compound, space group, case, theory, remark, result, expt.
zirconium vanadium sulfide ZrVS4, Pc, "P-for-S substitution (P_S) (site 3 of 4), 1/16 substitution", DFT-PBEsol, -, unit-cell edge length a 5.900 Å; b 5.984 Å; cell length c 6.186 Å; average distance from the impurity site to the 4 nearest atoms 2.558 Å; volume change per atom -1.259 %, -
manganese vanadium selenide MnVSe3, Pm, -, r²SCAN+rVV10, -, unit-cell edge length a 6.745 Å; b 3.492 Å; cell length c 9.083 Å, -
V4N2PAs, P-6m2, "Cl substituting for N, 1 in 8", DFT-r2SCAN, -, unit-cell edge length a 3.106 Å; cell length c 11.27 Å; average distance from the impurity site to the 6 nearest atoms 2.485 Å; volume change per atom 4.428 %, -
barium magnesium hydride BaMgH4, Cmcm, -, DFT-r2SCAN, -, unit-cell edge length a 4.170 Å; b 13.68 Å; cell length c 5.679 Å, -
Al4CN2O, I-42m, "P-for-C substitution (P_C), 1/5 substitution", DFT-r2SCAN, -, unit-cell edge length a 4.435 Å; cell length c 9.046 Å; average distance from the impurity site to the 4 nearest atoms 2.223 Å; volume change per atom 3.015 %, -
intermetallic Rh2Pt, P-3m1, -, DFT-r2SCAN, -, unit-cell edge length a 2.723 Å; cell length c 6.663 Å; crystallographic density Dx 15.56 g/cc; mean distance to the closest neighbouring atom 2.671 Å; separation of the closest pair of atoms 2.645 Å, -
Cs2ThI6, P-3m1, "Br substituting for I, 1 in 18", DFT-HSE06, -, unit-cell edge length a 8.602 Å; cell length c 7.164 Å; mean separation between the doped site and its nearest neighbour (NN) 2.803 Å; volume change per atom -0.471 %, -
intermetallic Ta2AuAl, P4/mmm, "Hg-for-Al substitution (Hg_Al), 1/8 substitution", DFT-r2SCAN, -, unit-cell edge length a 2.869 Å; cell length c 8.260 Å; average distance from the impurity site to the 12 nearest atoms 2.886 Å; volume change per atom 1.055 %, -
intermetallic Zr2ZnIn, -, "(100) thin film, ~11 Å slab cut parallel to the {110} planes of the tetragonal parent structure", DFT-PBEsol, -, unit-cell edge length a 4.329 Å; b 8.350 Å; mean distance to the closest neighbouring atom 2.954 Å; separation of the outermost nuclei along the surface normal 8.892 Å, -
Ti2Ni3, Cmcm, "Pt substituting for Ni (next to 7 Ni and 5 Ti), 16.7% Pt", DFT-r2SCAN, -, unit-cell edge length a 13.46 Å; b 4.518 Å; cell length c 4.337 Å; average distance from the impurity site to the 12 nearest atoms 2.661 Å; volume change per atom 4.521 %, -
titania(B), C2/m, "Er-for-Ti substitution (Er_Ti) (6-fold site), 1/12 substitution", DFT-PBEsol, -, unit-cell edge length a 12.30 Å; b 3.761 Å; cell length c 6.590 Å; average distance from the impurity site to the 6 nearest atoms 2.123 Å; volume change per atom 2.789 %, -
ordered Mg0.5Zn0.5S, I-42d, -, DFT-r2SCAN, -, unit-cell edge length a 5.538 Å; cell length c 11.01 Å; crystallographic density Dx 3.026 g/cc; mean distance to the closest neighbouring atom 2.369 Å; separation of the closest pair of atoms 2.345 Å, -
magnesium indium aluminum telluride MgInAlTe4, I-4, "Ti-for-In substitution (Ti_In), 1/5 substitution", DFT-r2SCAN, -, unit-cell edge length a 6.225 Å; cell length c 12.37 Å; average distance from the impurity site to the 4 nearest atoms 2.703 Å; volume change per atom -0.168 %, -
Ca2CrPO7, Cm, -, DFT-r2SCAN, -, unit-cell edge length a 7.052 Å; b 9.157 Å; cell length c 4.785 Å, -
GeClBr, Pmn21, -, r²SCAN+rVV10, -, unit-cell edge length a 3.915 Å; b 6.946 Å; cell length c 6.413 Å, -
MAX-phase Zr2InN, -, "Bi-for-In substitution (Bi_In), 1/8 substitution", DFT-r2SCAN, -, unit-cell edge length a 3.292 Å; cell length c 14.92 Å; average distance from the impurity site to the 12 nearest atoms 3.208 Å; volume change per atom 0.199 %, -
LaSO, Cmce, -, DFT-PBEsol, -, unit-cell edge length a 13.15 Å; b 5.868 Å; cell length c 5.863 Å; crystallographic density Dx 5.491 g/cc; mean distance to the closest neighbouring atom 2.280 Å; mean nearest-neighbor distance dNN(S) 2.103 Å, "a = 13.215, b = 5.943, c = 5.938 Å (diffraction, on the paper's own axes)"
ordered In0.5Ga0.5P0.25As0.75, Fmm2, -, DFT-r2SCAN, -, unit-cell edge length a 8.215 Å; b 8.240 Å; cell length c 11.74 Å, -
cadmium tin zinc oxide CdSn3Zn2O6, Cm, -, r²SCAN+D3(BJ), -, unit-cell edge length a 14.17 Å; b 5.406 Å; cell length c 5.269 Å, -
yttrium aluminum silicide YAlSi, I41md, -, DFT-r2SCAN, -, unit-cell edge length a 4.108 Å; cell length c 14.43 Å; crystallographic density Dx 3.926 g/cc; mean distance to the closest neighbouring atom 2.631 Å; separation of the closest pair of atoms 2.381 Å, -
In7P2Sb5, Cm, -, DFT-r2SCAN, -, unit-cell edge length a 7.805 Å; b 4.503 Å; cell length c 25.96 Å, -
CaScBi2, R-3m, -, DFT-r2SCAN, -, unit-cell edge length a 4.365 Å; cell length c 22.18 Å, -
nickel zinc antimonide Ni9ZnSb2, P4/mmm, "Ga-for-Zn substitution (Ga_Zn), 1/4 substitution", DFT-r2SCAN, -, unit-cell edge length a 3.655 Å; cell length c 10.81 Å; average distance from the impurity site to the 12 nearest atoms 2.521 Å; volume change per atom -0.020 %, -
Sn6S2SeTe3, C2/m, "P-for-Te substitution (P_Te) (site 2 of 2), 1/9 substitution", DFT-r2SCAN, "doubtful: the cells may differ in a second way, such as a distortion that only some of them made, so their differences needn't come from the stated change", unit-cell edge length a 7.497 Å; b 13.31 Å; cell length c 7.409 Å; average distance from the impurity site to the 6 nearest atoms 2.885 Å; volume change per atom 0.436 %, -